First-principles data

When hcp silver (biaxially strained by -3% in the (0001) plane) is calculated with r²SCAN, the mean atomic volume is 16.9 Å3/atom. When unstrained Ag (P63/mmc) is measured, the volume is 17.81 Å³/atom (diffraction).
When MnFe2O4 (space group F-43m) is calculated with rigid-ion Morse (force field), the mean atomic volume is 10.8 Å3/atom. Experiment gives MnFe2O4 (Fd-3m) a volume of 10.96 Å³/atom (diffraction).
When HfZrTiN3 (space group P3m1, No. 156) (ε_[0001] = +1%, uniaxial) is calculated with PBE, the mean atomic volume is 11.2 Å3/atom.
When M'-YTaO4 (space group P2/c) is calculated with SevenNet-0 (machine-learned potential), the mean atomic volume is 12.7 Å3/atom. When it is measured, the volume is 12.21 Å³/atom (diffraction).
We ran SevenNet-0 (machine-learned potential) on Cr2VAs2I2 (space group C2/m, No. 12) (biaxially strained by +2% in the (001) plane) and found that its mean atomic volume is 23.8 Å3/atom.
We ran PBEsol on Sn3Se2Te (space group P-3m1, No. 164) (biaxially strained by +0.75% in the (0001) plane) and found that its mean atomic volume is 27.8 Å3/atom.
When ZrAlN2 (space group P-3m1) is calculated with PET-OMat-S (machine-learned potential), the mean atomic volume is 10.7 Å3/atom.
When VFe3N (space group P4/mmm, No. 123) (biaxially strained by -0.5% in the (110) plane) is calculated with LDA (remark: doubtful), the mean atomic volume is 9.8 Å3/atom.
When CoPt2RuSi4 (space group Pm) (at 6 GPa) is calculated with MACE-MPA-0 (machine-learned potential), the mean atomic volume is 13.7 Å3/atom.
We ran PBE on In4PAs2Sb (space group Amm2, No. 38) (ε_[010] = -1.6%, uniaxial) and found that its mean atomic volume is 30.3 Å3/atom.
When zinc blende gallium arsenide (biaxially strained by +1.2% in the (110) plane) is calculated with r²SCAN, the mean atomic volume is 23.3 Å3/atom. In the lab, unstrained GaAs (F-43m) shows a volume of 22.59 Å³/atom (diffraction).
When MgCoPCl (space group I-4m2, No. 119) is calculated with PBE (remark: not the ground state), the mean atomic volume is 18.1 Å3/atom.
We ran PBE on AlB2-type MgB2 (space group P6/mmm) and found that its mean atomic volume is 9.6 Å3/atom. In experiments on MgB2 (P6/mmm), the volume is 9.68 Å³/atom (diffraction).
When In2VPO8 (space group Amm2, No. 38) (biaxially strained by +3.6% in the (001) plane) is calculated with r²SCAN, the mean atomic volume is 13.4 Å3/atom.
We ran PBE+D3(BJ) on AgAsBr4 (space group R-3m, No. 166) and found that its mean atomic volume is 25.8 Å3/atom.
When rhombohedral KNbO3 (space group R3m) (+2% biaxial strain in the (0001) plane) is calculated with SCAN, the mean atomic volume is 13.4 Å3/atom. Measurements on unstrained KNbO3 (P4mm) find a volume of 12.98 Å³/atom (diffraction).
We ran SevenNet-0 (machine-learned potential) on Hf3C2 (space group P63/mmc, No. 194) (at 8 GPa) and found that its mean atomic volume is 14.8 Å3/atom.
When In3NAs2 (space group Imm2, No. 44) (biaxially strained by +3% in the (001) plane) is calculated with PBEsol, the mean atomic volume is 23.6 Å3/atom.
We ran SevenNet-l3i5+D3(BJ) (machine-learned potential) on cubic strontium titanate (space group Pm-3m, No. 221) (ε_[111] = +1.6%, uniaxial) and found that its mean atomic volume is 12.1 Å3/atom. In the lab, unstrained SrTiO3 (Pm-3m) shows a volume of 11.91 Å³/atom (diffraction).
When Ge3Si (space group P3m1) (+1.5% biaxial strain in the (0001) plane) is calculated with r²SCAN, the mean atomic volume is 22.6 Å3/atom.
We ran PBEsol on rutile SnO2 (space group P42/mnm) (at 4 GPa) (remark: doubtful) and found that its mean atomic volume is 12.0 Å3/atom. When SnO2 (P42/mnm) at ambient pressure is measured, the volume is 11.92 Å³/atom (diffraction).
We ran MEAM (force field) on CoFe (space group Cm, No. 8) and found that its mean atomic volume is 11.5 Å3/atom. In experiments on CoFe (Pm-3m), the volume is 11.66 Å³/atom (diffraction).
When rutile tungsten dioxide is calculated with PBEsol, the mean atomic volume is 11.0 Å3/atom. Experiment gives WO2 (P21/c) a volume of 11.09 Å³/atom (diffraction).
When B1 sodium bromide (ε_[001] = +1%, uniaxial) is calculated with SevenNet-0 (machine-learned potential), the mean atomic volume is 27.6 Å3/atom. In the lab, unstrained NaBr (Fm-3m) shows a volume of 26.65 Å³/atom (305 K, diffraction).